Computed values

PBEsol run on tetragonal Ca2AgSn (P4/mmm) finished: average volume per atom = 25.5 Å³/atom
AM05 run on B3 MgS finished: average volume per atom = 22.8 Å³/atom; vs experiment: MgS (Fm-3m): volume = 17.61 Å³/atom (diffraction)
HSE06 run on tetragonal CaRhSi (P4/nmm) finished: average volume per atom = 19.6 Å³/atom
sX-LDA run on trigonal GaAl2As2Sb (P3m1) finished: average volume per atom = 23.9 Å³/atom
LDA run on half-Heusler LuNiSb (F-43m), at 4 GPa finished: average volume per atom = 18.4 Å³/atom; vs experiment: LuNiSb (F-43m) at ambient pressure: volume = 20.04 Å³/atom (diffraction)
LDA run on tetragonal TaO (P4/nmm) finished: average volume per atom = 11.1 Å³/atom; vs experiment: TaO (Fm-3m): volume = 10.81 Å³/atom (diffraction)
optB86b-vdW run on tetragonal Zr2Ge (I4/mcm) finished: average volume per atom = 19.8 Å³/atom
PET-MAD-S 1.6 (machine-learned potential) run on tetragonal ordered Ga0.75Al0.25N (I-42m), +1.2% (001) biaxial strain finished: average volume per atom = 11.3 Å³/atom
PET-OMat-S (machine-learned potential) run on orthorhombic CaB2S4 (Cccm) finished: average volume per atom = 18.3 Å³/atom
SCAN run on wurtzite BeO (P6_3mc), +1.5% (11-20) biaxial strain finished: average volume per atom = 7.0 Å³/atom; vs experiment: unstrained BeO (P63mc): volume = 6.90 Å³/atom (diffraction)
MS2 run on cubic CaZnAgGa (F-43m) finished: average volume per atom = 19.0 Å³/atom
r2SCAN+SOC run on orthorhombic Nb5Al (Cmmm) finished: average volume per atom = 17.7 Å³/atom
r2SCAN+SOC run on monoclinic LuPd2Au (C2/m) finished: average volume per atom = 17.1 Å³/atom
SevenNet-l3i5 (machine-learned potential) run on TiNiPtAl (F-43m), at 8 GPa finished: average volume per atom = 13.6 Å³/atom
optB88-vdW run on A15 Cr3Ir finished: average volume per atom = 12.4 Å³/atom; vs experiment: volume = 12.71 Å³/atom (diffraction)
PBEsol run on rhombohedral MnSc2O (R3m) finished: average volume per atom = 14.2 Å³/atom